Within r²SCAN-L, FeSi<sub>2</sub> (Fm-3m) (+0.5% biaxial strain in the (111) plane) is found to have a volume of 12.9 Å³ per atom. Experimentally, unstrained FeSi2 (P4/mmm) has a volume of 12.88 Å³/atom (diffraction).

Cr<sub>3</sub>Si (Fm-3m) was studied in r²SCAN (remark: doubtful), where its calculated band gap equals 0.00 eV. Measurements on Cr3Si (A15, Pm-3n) find a band gap of 0 eV (metallic, no gap).

TiSi<sub>2</sub>C<sub>3</sub> (P3m1) (at 20 GPa) was studied in GW (G0W0@PBEsol), where its calculated smallest direct gap equals 1.830 eV.

Within SevenNet-0 (machine-learned potential), In<sub>5</sub>AlAs<sub>6</sub> (R3) is found to have a lowest optical phonon at the zone centre (negative if imaginary) of 50.18 cm⁻¹.

Ni<sub>2</sub>InSn (Cmcm) was studied in GGA-PBEsol (remark: without LO-TO splitting), where its top optical phonon equals 209 cm⁻¹.

Within GGA-PBEsol, Ca<sub>2</sub>RhNiZn (Imm2) (remark: without LO-TO splitting) is found to have a top optical phonon of 222 cm⁻¹.

SbP<sub>5</sub> (Cm) was studied in r²SCAN+D3(BJ), where its density equals 3.567 g/cm³, its mean distance to the nearest neighbour equals 2.277 Å, its lattice constant a equals 10.84 Å, its lattice constant b equals 3.440 Å, its lattice constant c equals 8.152 Å and its β of the conventional cell equals 122.0 °.

Within r²SCAN+D3(BJ), Ti<sub>3</sub>TeSe (Cmcm) is found to have an energy of formation of -0.85 eV per atom.

Within HSEsol, SnCl<sub>3</sub> (C2/m) (at 2 GPa) (remark: doubtful: the cells may differ in a second way, such as a distortion that only some of them made, so their differences needn't come from the stated change) is found to have a calculated smallest direct gap of 3.451 eV.

Within HSE, ZrNbNiSi<sub>3</sub> (Amm2) is found to have a lowest optical phonon at the zone centre (negative if imaginary) of 122.4 cm⁻¹.

Sr<sub>2</sub>CrSbO<sub>6</sub> (C2/m) was studied in optPBE-vdW, where its largest spin moment on one atom equals 2.733 μB. Measurements on Sr2CrSbO6 (P-1) find an ordered moment of 2.368 μB (for Cr, 2 K, neutron powder diffraction).

Ca4Po3Te (Pm-3m) (+3.6% biaxial strain in the (001) plane, other dimensions held) was studied in r²SCAN, where its mean distance to the nearest neighbour equals 3.250 Å, its shortest distance from Ca to its first shell of neighbours equals 3.250 Å and its longest distance from Ca to its first shell of neighbours equals 3.367 Å.

Within optB88-vdW, HfSe<sub>3</sub> (P2<sub>1</sub>/m) is found to have a lowest optical phonon at the zone centre (negative if imaginary) of 45.19 cm⁻¹.

Ba<sub>2</sub>RuZnN (P4/mmm) was studied in SevenNet-l3i5 (machine-learned potential) (remark: doubtful: it relaxed to a cell whose proportions differ from the given one's by over 8%), where its volume equals 25.6 Å³ per atom.

RuPdAs (F-43m) was studied in SOGGA, where its lowest optical phonon at the zone centre (negative if imaginary) equals 217.2 cm⁻¹.

Ti<sub>2</sub>Mo (P4/mmm) was studied in SCAN, where its density of states within about 0.2 eV of the Fermi level equals 1.646 states/eV per atom.